DFT results

As2In3Sb (Imm2, orthorhombic) was studied in DFT (PBEsol), where its volume equals 30.3 Å3/atom.
MoSSe (P63mc) was studied in PBE+D3(BJ), where its volume equals 18.4 Å3/atom.
GeTiN2 (R-3m) was studied in DFT (PBE), where its volume equals 11.1 Å3/atom.
Within MACE-MPA-0 (machine-learned potential), Ga5N2P2As (I-4m2) is found to have a volume of 17.4 Å3/atom.
Within MACE-MPA-0 (machine-learned potential), Na3PS2Se2 (P2_1, monoclinic) is found to have a volume of 23.7 Å3/atom.
Within DFT (PBEsol), ordered K1.5Na0.5SeO3 (P-3, trigonal) is found to have a volume of 17.1 Å3/atom.
Within DFT (PBE), AsBrHgNi (P3m1, trigonal) is found to have a volume of 23.9 Å3/atom.
BaSrHf2O6 (Amm2) was studied in DFT (LDA), where its volume equals 13.8 Å3/atom.
ordered PbZr0.5Ti0.5O3 (Pmm2, orthorhombic) (+1.5% (010) biaxial strain) was studied in DFT (PBEsol), where its volume equals 13.9 Å3/atom.
Within DFT (PBE), Fe2Ni3P3Sm (Cmcm, orthorhombic) is found to have a volume of 13.3 Å3/atom.
Within CHGNet 0.3.0 (machine-learned potential), PbZnTe2 (I4/mcm) (at 4 GPa) is found to have a volume of 27.0 Å3/atom.
As measured, Ir (Fm-3m) has a volume of 14.15 Å³/atom (diffraction). Within DFT (PBE), face-centered cubic Ir is found to have a volume of 14.4 Å3/atom.
ordered MgSe0.5S0.5 (P4/mmm, tetragonal) was studied in DFT (PBEsol), where its volume equals 18.8 Å3/atom.
Li4Sr (P6_3/mmc, hexagonal) was studied in DFT (PBE), where its volume equals 27.5 Å3/atom.
Within DFT (PBEsol), Ge3Ta5 (P6_3/mcm, hexagonal) is found to have a volume of 16.4 Å3/atom.
Within RPBE, As3Ga2In (I-4m2, tetragonal) (+1.6% (001) biaxial strain) is found to have a volume of 27.4 Å3/atom.
Cs2AgInI6 (Fm-3m) was studied in r2SCAN+D3(BJ)+SOC, where its volume equals 41.4 Å3/atom.
Within DFT (LDA), AsGa6N3P2 (P31m, trigonal) is found to have a volume of 15.5 Å3/atom.
Within PET-OMat-S+D3(BJ) (machine-learned potential), ordered ZrBr2.5Cl1.5 (P1, triclinic) (+1.2% (010) biaxial strain) is found to have a volume of 31.5 Å3/atom.
Al2C4Ta5Ti (P3m1, trigonal) (uniaxially strained by -0.8% along [11-20]) was studied in PET-MAD-S 1.6 (machine-learned potential), where its volume equals 13.1 Å3/atom.
ordered In1.5Al1.5N2Sb (P3m1, trigonal) was studied in DFT (r2SCAN), where its volume equals 18.2 Å3/atom.
Within DFT (PBE), C2Ru (Pmmn, orthorhombic) is found to have a volume of 9.8 Å3/atom.
In experiments on F2Pb (Fm-3m), the volume is 17.38 Å³/atom (diffraction). Within PET-OMat-S (machine-learned potential), F2Pb (Fm-3m, cubic) is found to have a volume of 18.0 Å3/atom.
In experiments on unstrained RhY (Pm-3m), the volume is 19.77 Å³/atom (diffraction). B2 RhY (Pm-3m, cubic) (uniaxially strained by -2.25% along [001]) was studied in revPBE, where its volume equals 20.5 Å3/atom.